Cu₃In in Pm3̄m
functional: HSE06
theoretical energy gap: 0.00 eV

magnesium carbodiimide (MgCN₂) in P6₃/mmc, +6.75% shear strain between [1-100] and [0001]
functional: LDA
theoretical energy gap: 3.60 eV

SbPO2F6 in P-1
functional: PBE0+SOC
theoretical energy gap: 7.72 eV

LuAl₂Si₂ in P3̄m1
functional: HSE06
theoretical energy gap: 0.00 eV

Mn2N in P63/mmc, +3.6% biaxial strain in the (0001) plane
functional: vdW-DF-cx
theoretical energy gap: 0.00 eV

boron nitride (BN) in Fmm2, +3.6% shear strain between [001] and [010]
functional: DD-PBE0
theoretical energy gap: 5.51 eV
measured: unstrained BN (phase not stated): band gap 5.9 eV (298 K)

tin(IV) sulfide (SnS₂) in Pbcn
functional: PBEsol
theoretical energy gap: 0.00 eV
measured: SnS2 (P-3m1): band gap 2.2 eV (n-type)

NaAsS₂ in Cc
functional: HSE06
theoretical energy gap: 2.34 eV
measured: NaAsS2 (P21/c): band gap 2.23 eV

Ti₃Au in I4/mmm
functional: HSE06
theoretical energy gap: 0.00 eV
measured: Ti3Au (A15, Pm-3n): band gap 0 eV (a metal, no gap)

HfZrPtSe₆ in P3m1
functional: PBEsol
remark: doubtful: the gap is so narrow that the bands may be crossed or inverted
theoretical energy gap: 0.05 eV

Sc₂WB₆ in P6/mmm
functional: HSE06
theoretical energy gap: 0.00 eV

Hf₂TaMoS₄Se₄ in C2/m
functional: LDA
remark: not the ground state
theoretical energy gap: 0.00 eV

VMo₂CrO₆ in R3
functional: PBEsol+DMFT
theoretical energy gap: 0.00 eV

Na₄BrF₃ in Pm3̄m
functional: PBEsol+D3(BJ)
theoretical energy gap: 5.19 eV

TiSnS2Se2 in Imm2, on the lattice of ZrSnS2Se2
functional: PBEsol+DMFT
theoretical energy gap: 0.32 eV

AgCuHgGeSe₄ in I4̄, +0.5% biaxial strain in the (100) plane
functional: N12
theoretical energy gap: 0.00 eV